Computed values

Au₂WSe (No. 166) by PBEsol → Debye temperature from elastic constants 168.9 K
MgV₅O₁₂ (No. 5), uniaxial [100] strain of +2% by HSE06 → maximum first-shell Mg–neighbour separation r_max 2.154 Å, average Poisson strain -0.645 %
W₃Se₃S₂Te (No. 8) by r²SCANh → calculated direct gap Eg,dir 1.856 eV, optical transition energy (median) 4.996 eV
CuCrTe₂ (No. 8) by N12 (remark: not the ground state) → magnetic moment 0.00 μB/atom
In₂Si₂O₇ (No. 12), biaxial ε∥ = -1.5%, (010) plane by PBEsol → electron effective mass m* 0.36 m₀
Zr₆PdBi₂ (No. 189) by SevenNet-0 (machine-learned potential) (remark: without LO-TO splitting) → maximum zone-center phonon frequency (no LO-TO splitting) 180 cm⁻¹
In₃GaTeSe₃ (No. 6), Pm chemical order, 39% hetero-pairs by rev-vdW-DF2 → length of lattice vector a 7.035 Å, unit-cell edge length b 4.077 Å, c 17.05 Å, density 5.337 g/cm^3, average nearest-neighbor distance ⟨dNN⟩ 2.659 Å, angle β between the conventional lattice vectors a and c 97.75 °
CdHfF₆ (No. 148) by r2SCAN (remark: doubtful: it relaxed to a cell whose proportions differ from the given one's by over 8%) → calculated direct gap Eg,dir 6.792 eV
CaPbSn₂O₆ (No. 25) by r2SCAN → volume per atom 13.5 Å^3/atom
C₁₂H₁₁Cl₃CoN₆ (No. 2), external pressure of 2 GPa by r²SCAN+D3(BJ) → maximum local spin moment 2.453 Bohr magnetons
C5H7N11O6 (P-1), at 4 GPa by HSE06+D3(BJ) → calculated direct gap Eg,dir 2.998 eV
Cr₈Al (No. 12) by SevenNet-0 (machine-learned potential) (remark: without LO-TO splitting) → maximum zone-center phonon frequency (no LO-TO splitting) 346 cm⁻¹
Zr₄Co₃NiSi₄ (No. 6), +1.5% shear, axes [010] and [001] by vdW-DF-cx → density of states within about 0.4 eV of the Fermi energy 0.698 states/eV per atom
Fe₂CoSn (No. 216) by PET-OMat-S (machine-learned potential) → volume per atom 13.3 Å^3/atom
TaNi₆Sb (No. 123) by r2SCAN → volume per atom 12.3 Å^3/atom
Fe₂NiZnC (No. 123), collinear up-up-down state by AM05 → magnetic moment 0.20 μB/atom
A15 Ta₃Au (No. 223), uniaxial [110] strain of +2.4% by LDA → density of states within about 0.2 eV of the Fermi energy 1.452 states/eV per atom
BaPd₂Ga (No. 59) by r²SCAN+SOC → density of states within about 0.2 eV of the Fermi energy 0.344 states/eV per atom
NbNO₅ (No. 129) by MS1 → electron effective mass m* 0.92 m₀
MnGa2SbO8 (Cmmm), at 15 GPa by PET-OMat-S (machine-learned potential) → volume per atom 10.0 Å^3/atom
Fe3Pt2Pd (P4/mmm), spins up-up-down by PBEsol → magnetic moment 0.52 μB/atom
InSeS (P21/c) by PET-MAD-S 1.6 (machine-learned potential) → formation enthalpy -0.54 eV per atom
Cu₂Sc₃AlO₈ (No. 166) by SevenNet-l3i5 (machine-learned potential) (remark: without LO-TO splitting) → maximum zone-center phonon frequency (no LO-TO splitting) 590 cm⁻¹
W2N3 (P63/mmc), at 3 GPa by rVV10 → volume per atom 11.2 Å^3/atom
LaZrN₂ (No. 123) by r²SCAN+rVV10 → density of states within about 0.2 eV of the Fermi energy 0.273 states/eV per atom, ⟨vF⟩ 7.589 10⁵ m/s
Lu₂S₃ (No. 166) by MGGAC → electron effective mass m* 0.61 m₀
V₃NbAl₂N₂ (No. 156), biaxial ε∥ = -1.5%, (11-20) plane by r2SCAN → volume per atom 11.9 Å^3/atom
C₄O₂S₄ (No. 14), external pressure of 0.5 GPa by PET-OMat-S+D3(BJ) (machine-learned potential) → volume per atom 16.7 Å^3/atom; vs measured: C4O2S4 (P21/c) at ambient pressure: volume 17.27 Å³/atom (293 K, diffraction)
Sr2HfPtO6 (C2/m), at 5 GPa by PBEsol → calculated VBM–CBM gap 1.82 eV
W₂Mo (No. 63), biaxial ε∥ = +1.6%, (001) plane by r2SCAN → density of states within about 0.2 eV of the Fermi energy 0.445 states/eV per atom, average in-plane stress (σxx + σyy)/2 (tensile > 0) 7.688 GPa
Y₄AgAuZn₂ (No. 25) by BLYP (remark: doubtful: it includes the strain energy of another functional's geometry) → formation enthalpy -0.54 eV per atom
Sr2Co4CuSb3 (P-4m2) by PBEsol → calculated VBM–CBM gap 0.00 eV